formula & symmetry & case & observed & method & calculated band gap [eV] \\
\hline
YAlO3 & R-3c & (11-20) surface, 8.0 Å film & - & HSE06@PBE & 5.5 \\
IrCoNiSi6 & I4mm & (100) surface, 7.7 Å film & - & revPBE & 0.0 \\
SnS2 & P42/nmc & - & SnS2 (hexagonal, P-3m1): band gap 2.3 eV & r2SCAN+D3(BJ)-ATM & 1.4 \\
PbGe & F-43m & (110) surface, 13.7 Å film & - & AM05 & 0.0 \\
wurtzite InP & P6$_{3}$mc & (10$\bar{1}$0) face, 3.6 Å slab & InP (P63mc): band gap 1.42 eV (nanostructure, 300 K, photoluminescence) & HSE03 & 2.3 \\
MoO$_{3}$ & Ama2 & - & MoO3 (orthorhombic alpha-MoO3, Pnma): band gap 3.2 eV & PBE+U & 2.1 \\
ScHf3 & P63/mmc & - & - & GGA-PBE & 0.0 \\
Hg$_{2}$SSe & P3m1 & (11$\bar{2}$0) face, 6.4 Å slab & - & HSE06 & 2.0 \\
TiNa$_{8}$SiO$_{8}$ & P1 & - & - & HSE06 & 4.9 \\
rock-salt YN & Fm$\bar{3}$m & (001) face, 4.9 Å slab & bulk YN (Fm-3m): band gap 1.5 eV & GGA-PBEsol & 0.5 \\
Au$_{3}$Pd & - & (111) surface slab, approximately 9 Å thick, with Cd on the outermost Au sites & - & vdW-DF-cx & 0.0 \\
SnHfGe$_{2}$O$_{8}$ & C222 & - & - & r²SCAN & 2.4 \\